Calculated properties

| formula | symmetry | system | observed | method | remark | result |
|---|---|---|---|---|---|---|
| calcite-type zinc(II) carbonate | - | at the lattice parameters of NiCO₃ | - | r²SCAN | - | theoretical smallest direct gap 5.279 eV |
| N2 Sc1 Y1 | P4/mmm | - | - | RPBE | doubtful: the gap is so narrow that the bands may be crossed or inverted | theoretical band gap 0.13 eV |
| La1 Lu1 Nb1 O8 Ta1 | P2 | +1% isotropic strain within the (010) plane | - | MACE-MPA-0 (machine-learned potential) | - | energy relative to the unstrained cell 2.244 meV/atom; mean in-plane stress, positive in tension 2.704 GPa |
| alpha-zinc aluminum sulfide | - | uniaxial [110] strain of +0.8% | - | PBE+rVV10L | - | hole mass (harmonic mean over directions) 0.638 m_e |
| rock-salt barium sulphide | Fm-3m | - | highest zone-centre phonon 150 cm⁻¹ (infrared reflection TO mode) | LDA | without LO-TO splitting | highest zone-center phonon frequency 154 cm⁻¹ |
| ZnTe | F-43m | +1.5% uniaxial strain along [110] | - | GGA-PBE | - | lowest optical phonon at the zone centre (negative if imaginary) 164.1 cm⁻¹ |
| Au2 Co1 In1 Sb1 | P3m1 | - | - | SevenNet-l3i5 (machine-learned potential) | - | elastic constant C11 73.60 GPa; elastic constant C12 128.2 GPa; elastic constant C13 58.64 GPa; elastic constant C33 53.17 GPa; elastic constant C44 7.06 GPa |
| Ga2AlPSb2 | Imm2 | - | - | GGA-PBE | - | density 4.565 g/cm³; mean distance to the nearest neighbour 2.559 Å; lattice constant a 4.223 Å; lattice constant b 4.237 Å; lattice constant c 17.93 Å; mean distance from the P site to its 4 nearest neighbours 2.474 Å |
| Al1 Ga1 O6 Sc2 | R3 | - | - | GGA-PBE | doubtful: it includes the strain energy of another functional's geometry | formation energy -2.91 eV per atom |
| Hf1 Nb2 O8 Zr1 | P-4m2 | -3% isotropic strain within the (001) plane | - | GGA-PBEsol | - | theoretical band gap 0.00 eV |
| Ga2 N1 P1 | P-4m2 | at 2 gigapascals | - | GGA-PBE | without LO-TO splitting | highest zone-center phonon frequency 485 cm⁻¹ |
| Al2 Bi1 La1 O6 | R32 | - | - | GGA-PBE | - | lattice constant a 5.423 Å; lattice constant c 13.16 Å; density 7.396 g/cm³; mean distance to the nearest neighbour 2.031 Å; shortest distance from O to its first shell of neighbours 1.926 Å; longest distance from O to its first shell of neighbours 1.939 Å |